Computed values

xenotime TbPO4 / PBE / cell volume per atom 12 A^3/atom; vs experimental value: volume = 12.19 Å³/atom (diffraction)
Hf2NbRe3 in Ama2 / r2SCAN / formation enthalpy -0.4 eV/atom
Ba3FeIrO7 in I4mm / r²SCAN+U / magnetic moment 0.0 μB per atom
He2FeSiF6 in I4/mmm / r²SCAN+U / crystallographic density D_x 3.19 g/cm^3 / decomposition energy (negative if stable) 30 meV/atom
Na2CuAs in P63/mmc / r2SCAN / formation enthalpy -0.4 eV/atom
Ca2NCl in R-3m / HSE06 under pressure (with r²SCAN's cells and pressures) / HSE06 volume deformation potential of the minimum direct band gap 2.04 eV
CrWO3 in R-3 / r²SCAN+U / formation enthalpy -2.0 eV/atom
NbO(PO4) in P4/n / r2SCAN / formation enthalpy -2.7 eV/atom
Mg5SeS4 in R-3m / r²SCAN+rVV10 / formation enthalpy -1.6 eV/atom
K5As2O4(N3)3 in Cm / HSE06 / calculated E_g (direct) 4.93 eV
LaIrAl2 in Cmcm / r2SCAN / decomposition energy (negative if stable) -11 meV/atom / D(E_F) 0.71 per eV per atom
Al(OH)F2·H2O in P-1 / r²SCAN+rVV10 / cell volume per atom 8 A^3/atom
NiAs-type MgTe / HSE06 / cell volume per atom 26 A^3/atom; vs experimental value: MgTe (P63mc): volume = 33.00 Å³/atom (diffraction)
SrGdAu2Ge2 in P-3m1 / r2SCAN / calculated energy band gap 0.0 eV
AcTh2PS4 in I4/mcm / HSE06 / calculated energy band gap 0.7 eV
Zr4Mn5Co7Ir4 in I-4 / r2SCAN / formation enthalpy -0.4 eV/atom